DFT results

MnZn3 (P4/mmm), (100) in-plane biaxial strain of +1.5% by revPBE => calculated VBM–CBM gap 0.00 eV
MgSnNb2O8 (Amm2) by DFT (PBE) => ΔEf -2.21 eV atom⁻¹
wurtzite aluminum nitride, -1.6% strain applied along the [0001] axis by MEAM (force field) (remark: without LO-TO splitting) => maximum zone-center phonon frequency (no LO-TO splitting) 794 cm-1 [experiment: AlN (F-43m): highest zone-centre phonon 646 cm⁻¹ (film, infrared spectroscopic ellipsometry)]
Bi4O3S3 (P2/m) by SCAN (remark: doubtful: it includes the strain energy of another functional's geometry) => ΔEf -0.52 eV atom⁻¹
O1-nickel dioxide, (0001) in-plane biaxial strain of +0.75% by PBE+D3(BJ) => strain-induced change in total energy 1.228 meV/atom, mean in-plane normal stress in the tension-positive convention 2.836 GPa
WMo2VTe8 (Pm) by rev-vdW-DF2 => V/N 25.8 Å³ per atom
Hf4CN3 (R-3m), +3% strain applied along the [0001] axis by r2SCAN+rVV10 => DOS near EF (about ±0.2 eV) 0.258 states/eV per atom
AlInB2Sb4 (P-4m2), ε_biax = +2% in the (110) plane, all other strains zero by PET-OMat-S (machine-learned potential) => strain-induced change in total energy 8.280 meV/atom, mean in-plane normal stress in the tension-positive convention 2.524 GPa
half-Heusler niobium iron antimonide, +4.5% strain applied along the [001] axis by DFT (PBEsol) => crystal density 8.575 g/cm3, average nearest-neighbor distance 2.574 Å, min. Sb–1NN distance 2.574 Å, largest Sb–ligand distance in the first coordination shell 2.574 Å, mean ε_trans -0.985 %
LiSbS2 (C2/c) by PW91 (remark: doubtful: it includes the strain energy of another functional's geometry) => ΔEf -0.69 eV atom⁻¹
Hf2SnS6, sheet by GLLB-SC => hole effective mass mh* harmonically averaged over directions 0.475 m_e
PbSrSn2O6 (P4mm) by DFT (PBE) => calculated min. direct gap 1.736 eV
Ru2PtNi (P4/mmm), +1.2% strain applied along the [100] axis by DFT (PBEsol) => unit-cell parameter c 3.797 Å, crystal density 14.38 g/cm3, average nearest-neighbor distance 2.633 Å, min. Pt–1NN distance 2.633 Å, largest Pt–ligand distance in the first coordination shell 2.668 Å, mean ε_trans -0.387 %
ReSTe (P-6m2) by SevenNet-l3i5 (machine-learned potential) (remark: doubtful: it includes the strain energy of another functional's geometry) => ΔEf -0.03 eV atom⁻¹
germanium monoselenide, sheet by HSE06@PBE => calculated VBM–CBM gap 1.26 eV
ordered Cd0.25Zn0.75O (Cm), (100) in-plane biaxial strain of -2% by DFT (PBEsol) (remark: doubtful: the gap is so narrow that the bands may be inverted) => CBM effective mass 0.06 m_e
Zn2SSe (P3m1) by DFT (PBE) => ΔEf -0.79 eV atom⁻¹
Si3Ge2Sn (Imm2), -1.6% strain applied along the [100] axis by GFN1-xTB (tight binding) => V/N 24.1 Å³ per atom
RuIr2TaO8 (Cmm2) by CHGNet 0.3.0 (machine-learned potential) => lowest optical phonon frequency at Γ (imaginary shown as negative) 35.18 cm-1
CdHfAs2O8 (I-4m2), -2.4% biaxial strain in the (001) plane by CHGNet 0.3.0 (machine-learned potential) => V/N 12.2 Å³ per atom
Hf5Ga3 (P63/mcm), (0001) in-plane biaxial strain of +2.4% by DFT (PBEsol) => V/N 19.6 Å³ per atom [experiment: unstrained Hf5Ga3 (P63/mcm): volume 19.48 Å³/atom (diffraction)]
BaCaTi2O6 (Amm2) by HSE03 => calculated VBM–CBM gap 3.40 eV
NaInBr4 (P3m1) by r2SCAN+D4 => V/N 27.6 Å³ per atom [experiment: NaInBr4 (P212121): volume 32.80 Å³/atom (diffraction)]
ScIn2AlO6 (P-6m2), lattice parameters set to ScGa2AlO6 values by DFT (PBEsol) => calculated min. direct gap 3.297 eV